monoclinic Ge2 O6 Ti1 (C2), (001) surface plane, slab thickness = 11.6 Å by r2SCAN (remark: doubtful: it includes the strain energy of another functional's geometry) -> surface energy σ 0.84 J/m2
Zr2CN (R-3m), Si substituting for C, 1 in 8 by PET-OMat-S (machine-learned potential) -> substitutional energy 3.03 eV
hexagonal Al1 B2 (P6/mmm), (11$\bar{2}$0) surface plane, slab thickness = 10.5 Å by rSCAN (remark: doubtful: it includes the strain energy of another functional's geometry) -> surface energy σ 2.14 J/m2
Mg4CdZnO6 (P-3m1), Li substituting for Zn, 1 in 4 by PBEsol (remark: doubtful) -> total spin moment per cell 0.495 Bohr magnetons, maximum site-projected spin moment 0.044 Bohr magnetons
Ga4As3N (P-43m), Se substituting for As, 1 in 12 by PBEsol -> unit cell dimension a 5.382 Å, average of the 4 shortest interatomic distances from the doping site 2.525 Å, volumetric strain based on volume per atom 0.614 %
GaAlSb2 (R3m), (11-20) surface, 13.2 Å film by HSE06@PBE -> calculated lowest direct bandgap 1.262 eV
orthorhombic Co2 Fe2 Ni7 Pt1 (Pmm2) by PBEsol -> DOS within ~0.4 eV of E$_{F}$ 0.974 states/eV per atom, spin polarization near E$_{F}$ -59.00 %, maximum site-projected spin moment 2.849 Bohr magnetons
monoclinic Ag2 Cu15 N6 Pb1 (C2/m) by r2SCAN+SOC -> calculated HOMO-LUMO gap 0.000 eV
orthorhombic Si1 Ti1 (Cmmm), niobium substitutional on titanium, 1 out of 16 by PET-MAD-S 1.6 (machine-learned potential) -> substitutional energy 0.51 eV
orthorhombic Mo1 Se1 Te1 (Pmn2$_{1}$), two-dimensional crystal, thickness of 2 layers by HSEsol (remark: doubtful) -> EA 5.00 eV
delafossite AgAlO2 (R-3m) by PBEsol -> mean atomic volume 11.0 Å³/atom; vs experiment: AgAlO2 (P63/mmc): volume 11.09 Å³/atom (diffraction)
triclinic C1 N2 Zr3 (P$\bar{1}$) by PBEsol -> unit cell dimension a 3.248 Å, b-axis length 5.629 Å, lattice parameter c 8.587 Å
monoclinic Br1 C2 I1 Y2 (Cm), two-dimensional crystal, thickness of 2 layers by PBE+D3(BJ) (remark: doubtful) -> cleaving energy 0.31 J/m2
NbSSe (R3m), sheet, 2 layers by PBE+D3(BJ) -> cleaving energy 0.62 J/m2
zinc blende SnC, (110) surface plane, film thickness: 7.1 Å, termination: H by WC -> ionization potential 4.51 eV
tetragonal C1 Si3 (P$\bar{4}$m2), phosphorus substitutional on carbon, 1 out of 8 by LAK (remark: doubtful: it includes the strain energy of another functional's geometry) -> substitutional energy -0.99 eV
rock salt HfC, (110) surface plane, slab thickness = 9.9 Å by PBE -> DOS within ~0.2 eV of E$_{F}$ 0.305 states/eV per atom
orthorhombic N2 Sn1 Zn1 (Pca2$_{1}$), (100) surface plane, slab thickness = 14.8 Å by PBE+D3(BJ) (remark: doubtful: it includes the strain energy of another functional's geometry) -> surface energy σ 1.44 J/m2
Bi1 Ge1 Sb1 Te4, two-dimensional crystal by PBEsol (remark: doubtful) -> ionization potential 5.17 eV
orthorhombic N5 Nb4 Ta1 (Amm2), chlorine substitutional on nitrogen (site 5 of 5), doped with 20% chlorine by LDA -> DOS within ~0.4 eV of E$_{F}$ 0.317 states/eV per atom
tetragonal Cd2 Hg1 Se1 Te2 (I$\bar{4}$m2), (100) surface plane, slab thickness = 9.2 Å by revPBE+D3 -> EA 4.18 eV
monoclinic Ge3 Ni2 Pd2 Si1 (Pm), arsenic substitutional on silicon, 1 out of 4 by r2SCAN -> substitutional energy 0.40 eV
FeSi-type OsSi (P2$_{1}$3), (001) surface plane, slab thickness = 9.5 Å by revPBE (remark: doubtful: it includes the strain energy of another functional's geometry) -> surface energy σ 2.67 J/m2
SnSi5C6 (P3m1) by WC -> calculated maximum gap around the Fermi energy 1.006 eV, calculated HOMO-LUMO gap 1.006 eV
orthorhombic Al1 As1 Ga2 Sb2 (Imm2), (100) surface plane, slab thickness = 8.6 Å by r2SCAN -> surface energy σ 0.62 J/m2
monoclinic La1 O6 Sc2 Y1 (Cm), (010) surface plane, slab thickness = 6.9 Å by SevenNet-l3i5 (machine-learned potential) -> surface energy σ 1.03 J/m2
monoclinic Cd2 Mg2 Se1 Te3 (Cm) by r2SCAN -> E$_{f}$ -0.87 eV/atom
tetragonal Al6 Ir1 Ni2 Ru3 (P4mm), zinc substitutional on nickel (site 2 of 2), 1 out of 4 by SevenNet-l3i5 (machine-learned potential) -> substitutional energy 0.88 eV
orthorhombic Co2 Ir1 Ru1 Si8 (Cmmm) by PBEsol (remark: doubtful: the cell and its end members may not have kept one structure) -> formation energy referenced to the Cmmm phases of RuCo$_{3}$Si$_{8}$ and RuIr$_{3}$Si$_{8}$ -4.995 meV/atom
α-CsPbBr$_{3}$ by r2SCAN -> mean atomic volume 42.0 Å³/atom; vs experiment: volume 40.45 Å³/atom (diffraction)
orthorhombic Co1 Ni3 Si8 (Pmmm), neutral nickel vacancy (site 1 of 2), 24-atom supercell, referenced to the pure elements by LDA (remark: doubtful: it includes the strain energy of another functional's geometry) -> defect formation enthalpy ΔH$_{f}$ 2.66 eV
rhombohedral Mg1 N2 Si1 (R$\bar{3}$m) by PBEsol -> calculated maximum gap around the Fermi energy 4.262 eV, calculated HOMO-LUMO gap 4.262 eV; vs experiment: Mg1 N2 Si1 (wurtzite-type superstructure, orthorhombic, Pna21): band gap 5.6 eV (powder, X-ray absorption and emission spectroscopy)